DFT results

When unstrained Sn (Fd-3m) is measured, the volume is 34.19 Å³/atom (diffraction). DFT (PBEsol) predicts that α-Sn (Fd-3m) (-1% biaxial strain in the (001) plane) has an atomic volume of 34 Å³ per atom.

PET-OMat-S (machine-learned potential) predicts that hexagonal TiWRuC (P6_3mc) has an arithmetic mean of the Voigt and Reuss shear moduli of 105.1 GPa, a VRH-averaged elastic modulus E of 275.7 GPa, a C11 of 412.0 GPa, a C12 of 137.9 GPa, a C13 of 163.0 GPa and a C33 of 443.1 GPa.

DFT (PBEsol) predicts that tetragonal NaZnGe (P4/nmm) has a C44 of 22.55 GPa, a direction-averaged Drude plasma frequency of 4.965 eV, an intraband plasma energy for polarisation parallel to the basal plane of 5.806 eV, a bare c-axis plasma frequency ωp,c of 2.554 eV, a ρ × λ (directional average) of 16.81 10⁻¹⁶ Ω m² and a ρ0λ within the basal plane of 12.70 10⁻¹⁶ Ω m².

DFT (PBEsol) gives rorisite (CaFCl) (at 4 GPa) a relative change in volume ΔV/V0 of -5.627 %.

Experimentally, InP (F-43m) has a band gap of 1.34 eV (zincblende, 300 K). GW (G0W0 from PBEsol) gives zinc-blende indium phosphide (F-43m) a theoretical Eg of 1.1 eV.

Experimentally, unstrained Cu (fcc, Fm-3m) has a resistivity of 1.7 μΩ cm (293 K). r2SCAN meta-GGA gives Cu (Fm-3m) (+0.8% biaxial strain in the (001) plane) a ρ(300 K) of 2 μΩ-cm.

PET-OMat-S (machine-learned potential) predicts that tetragonal Mg2HgSSe2 (I-4m2) has a bulk elastic modulus of 47 GPa.

PET-OMAD-S (machine-learned potential) predicts that tetragonal TaHfN (P4/nmm) has an arithmetic mean of the Voigt and Reuss shear moduli of 71.39 GPa, a VRH-averaged elastic modulus E of 189.2 GPa, a C11 of 308.1 GPa, a C12 of 188.8 GPa, a C13 of 120.5 GPa and a C33 of 210.4 GPa.

AM05 gives cubic trinickel silicide (Pm-3m) (at 1.5 GPa) an average vF of 1.669 10⁵ m/s.

PET-OMat-S (machine-learned potential) predicts that orthorhombic VWSi4 (Cmmm) has a formation enthalpy of -0.4 eV/atom.

DFT (PBEsol) gives Al2PAs (P-4m2) a lowest ω_opt(Γ) (< 0 if imaginary) of 113.8 cm-1.

DFT (PBEsol) gives A15 V3Ge (Pm-3n) (remark: without LO-TO splitting) a highest optical phonon frequency at Γ of 278 cm-1.

In experiments on CaS (Fm-3m), the smallest direct gap is 5.34 eV. GLLB-SC gives B1 calcium sulfide a theoretical smallest valence-to-conduction band gap at the same k-point of 5.334 eV.

r2SCAN meta-GGA predicts that L10 PtZn has a θD from elastic constants of 299.9 K.

In experiments on unstrained BaSe (NaCl structure, Fm-3m), the smallest direct gap is 3.66 eV (2 K, at X). DFT (PBEsol) gives rock-salt BaSe (Fm-3m) (+1.5% biaxial strain in the (001) plane, other dimensions held) a theoretical smallest valence-to-conduction band gap at the same k-point of 2.039 eV.

PBEsol on HSE06 bands + SOC predicts that rhombohedral zinc silicon nitride (R-3m) (-3% uniaxial strain along [1-100]) has an electron mobility (directional average, 300 K) of 127.2 cm² V⁻¹ s⁻¹, an electron mobility parallel to the applied stress at 300 K of 112.6 cm² V⁻¹ s⁻¹ and a mean electron mobility transverse to the applied stress at 300 K of 134.5 cm² V⁻¹ s⁻¹.

PET-OMAD-S (machine-learned potential) gives trigonal MgCd2Se3 (P3m1) a formation enthalpy of -0.8 eV/atom.

DFT (PBEsol) predicts that InBP2 (P3m1) (on the lattice of GaBP2) has a mean distance to the closest neighbouring atom of 2.043 Å and an average distance from the In site to its 4 nearest neighbors of 2.350 Å.

r2SCAN meta-GGA predicts that hexagonal ReP2 (P6_3/mmc) has a lowest ω_opt(Γ) (< 0 if imaginary) of 77.64 cm-1.

In experiments on CsCl (Pm-3m), the bulk modulus is 18.2 GPa (CsCl type, 300 K, adiabatic). DFT (PBEsol) gives α-CsCl (Pm-3m) a bulk elastic modulus of 19 GPa.

SCAN gives CsRbI2 (P4/mmm) a theoretical Eg of 4.3 eV.

In the lab, unstrained SiC (3C, F-43m) shows a smallest direct gap of 6.0 eV (298 K). HSE06@PBE predicts that wurtzite silicon carbide (+0.5% biaxial strain in the (10-10) plane) has a theoretical smallest valence-to-conduction band gap at the same k-point of 5.056 eV.

DFT-LDA gives tetragonal RuIr (P4/mmm) (on the lattice of NbIr) an electronic density of states near the Fermi level (within about 0.2 eV) of 1.102 states/eV per atom and an average vF of 6.006 10⁵ m/s.

When unstrained SiO2 (P3121) is measured, the volume is 12.58 Å³/atom (diffraction). DFT (PBEsol) predicts that alpha-quartz SiO2 (P3121) (+0.5% biaxial strain in the (0001) plane) has an atomic volume of 13 Å³ per atom.